DFT results

crystal & symmetry & case & functional & remark & result & experiment \\
\hline
NaYBi$_6$ & P4/mmm & +0.75% uniaxial strain parallel to [001] & PBEsol & - & lattice constant a 4.802 Å; lattice parameter c 10.06 Å; mass per unit volume 9.774 g/cm3; average nearest-neighbor distance 3.396 Å; d$_{min}$(Na–first shell) 3.396 Å; longest Na bond length in the first coordination shell 3.490 Å & - \\
In5Ga3 & Pmmm & +6.75% shear strain between [001] and [010] & PBEsol & - & shearing stress 0.592 GPa & - \\
InGaAl2Se6 & R3 & - & MACE-MPA-0 (machine-learned potential) & - & bulk modulus 63 GPa & - \\
SbGaAlP3 & Imm2 & - & PET-MAD-S 1.6 (machine-learned potential) & - & ΔH$_f$ -0.13 eV atom⁻¹ & - \\
CdSnO2 & P4/nmm & - & rVV10 & - & calculated E$_{gap}$ 1.06 eV & - \\
SrCa & Pmma & - & PBEsol & - & volume 46.3 Å3/atom & - \\
Nb$_3$Mo$_3$AgAl & Pmm2 & +2.4% strain along the [010] axis, no transverse cell relaxation & r2SCAN & - & density of states within about 0.2 eV of the Fermi energy 1.033 states/eV per atom; E$_{strain}$ 9.031 meV/atom; σ (uniaxial, tension positive) 7.493 GPa & - \\
Mn$_3$Pt & P$\bar{4}$m2 & - & PBEsol & - & volume 12.6 Å3/atom & Mn3Pt (Pm-3m): volume = 14.08 Å³/atom (diffraction) \\
geikielite (MgTiO$_3$) & R$\bar{3}$ & ε$_{biax}$ = +2% in the (0001) plane & rigid-ion Morse (force field) & - & E$_{strain}$ 10.29 meV/atom; average in-plane stress (σ$_{xx}$ + σ$_{yy}$)/2 (tensile > 0) 7.567 GPa & - \\
rutile SnO2 & P42/mnm & - & LDA & - & volume 11.7 Å3/atom & volume = 11.91 Å³/atom (diffraction) \\
InGa$_3$Se$_4$ & Cm & - & r2SCAN+D3(BJ) & - & effective mass of electrons 0.14 mₑ & - \\
CoNiRuAl & I$\bar{4}$m2 & - & PBEsol & - & mass per unit volume 8.548 g/cm3; average nearest-neighbor distance 2.552 Å; lattice constant a 3.609 Å; lattice parameter c 7.327 Å; average of the 12 shortest interatomic distances from the Ru site 2.565 Å & - \\
Sn2GeSe6 & P-31m & +1.2% biaxial strain in the (0001) plane & r2SCAN0 & - & calculated E$_{gap}$ 1.93 eV & - \\
MgZnO2 & P3m1 & P3m1 order with 50% unlike pairs & PBEsol & - & lattice constant a 3.267 Å; lattice parameter c 10.26 Å; mass per unit volume 4.260 g/cm3; average nearest-neighbor distance 1.973 Å & - \\
SnSiO$_4$ & Cmmm & (100)-plane biaxial strain: +1.6%, cell clamped out of plane & PBE & - & static k value 17.2 & - \\
LiAsBr$_4$ & R$\bar{3}$m & - & PET-MAD-S 1.6+D3(BJ) (machine-learned potential) & - & bulk modulus 37 GPa & - \\
ZrSe$_2$ & P4$_2$/nmc & - & PET-OMat-S (machine-learned potential) & - & volume 24.6 Å3/atom & - \\
Mg3CdZn2Se6 & P3m1 & - & HSE06@PBE & - & calculated minimum direct band gap 2.197 eV & - \\
Y$_4$Sb$_2$Te$_3$ & P$\bar{4}$3m & under 2 GPa & PBE & - & volume 38.0 Å3/atom & - \\
LaCuOSe & P4/nmm & -1.6% biaxial strain in the (001) plane & PBEsol & - & lowest zone-center optical phonon frequency (negative if imaginary) 66.49 cm-1; direction-averaged optical dielectric constant 8.355; zero-frequency electronic refractive index (directional average) 2.890 & - \\
Pt$_2$InP & Pmn2$_1$ & - & rev-vdW-DF2 & - & calculated E$_{gap}$ 0.00 eV & - \\
delta-WN & P-6m2 & +2% biaxial strain in the (0001) plane & WC & - & volume 10.5 Å3/atom & unstrained WN (P-6m2): volume = 10.23 Å³/atom (diffraction) \\
NbMoSe$_2$Te$_2$ & - & sheet, in-plane ε$_{xx}$ = ε$_{yy}$ = +1.5% & r2SCAN+rVV10 & doubtful & work function 5.11 eV & - \\
RuIr & P$\bar{6}$m2 & - & PET-OMAD-S (machine-learned potential) & - & volume 13.7 Å3/atom & - \\
PbHfO$_3$ & P4mm & - & LDA & - & hole effective mass (harmonic mean over directions) 0.558 mₑ & - \\
CdSeO$_3$ & Pnma & ε$_{biax}$ = +0.8% in the (010) plane & PBEsol & - & lattice constant a 6.319 Å; b-axis length 7.980 Å; lattice parameter c 5.356 Å; mass per unit volume 5.888 g/cm3; average nearest-neighbor distance 1.843 Å; d$_{min}$(Se–first shell) 1.728 Å & CdSeO3 (Pnma): a = 6.277, b = 8.085, c = 5.294 Å (298 K, diffraction, on the paper's own axes) \\
Hf3ZrNb2N6 & P-3m1 & - & MACE-MPA-0 (machine-learned potential) & - & lowest zone-center optical phonon frequency (negative if imaginary) 62.72 cm-1 & - \\
Sr$_2$SnTiO$_6$ & I4/m & ε$_{biax}$ = -0.5% in the (100) plane & rigid-ion Morse (force field) & doubtful & E$_{strain}$ 0.655 meV/atom; average in-plane stress (σ$_{xx}$ + σ$_{yy}$)/2 (tensile > 0) -1.661 GPa & - \\
w-BN & P6$_3$mc & +2.4% uniaxial strain parallel to [1$\bar{1}$00] & PBE & without LO-TO splitting & highest phonon wavenumber at q = 0 (without LO–TO splitting) 1098 cm-1 & unstrained BN (hexagonal, AA' stacking, P63/mmc): highest zone-centre phonon = 1367 cm⁻¹ (infrared spectroscopy) \\
Cd$_2$SeTe & P3m1 & - & PET-OMat-S (machine-learned potential) & - & C$_{44}$ 11.86 GPa; polycrystalline Poisson's ratio ν (Hill average) 0.341; polycrystalline longitudinal sound velocity 3.242 km/s; transverse sound velocity v$_t$ of the polycrystalline aggregate 1.591 km/s; elastic-constant Debye temperature T$_D$ 165.8 K & - \\
TaWSe$_4$ & P$\bar{6}$m2 & - & PBE+D3(BJ) & - & mass per unit volume 9.206 g/cm3; average nearest-neighbor distance 2.563 Å; lattice constant a 3.361 Å; lattice parameter c 12.55 Å; average of the 6 shortest interatomic distances from the W site 2.547 Å & W0.50Ta0.50Se2 (alloy, CdCl2 type, R-3m): density = 8.999 g/cm³ (powder, X-ray density) \\
Mn$_3$RhN & Pm$\bar{3}$m & - & PET-OMat-S (machine-learned potential) & - & lowest zone-center optical phonon frequency (negative if imaginary) 124.2 cm-1 & - \\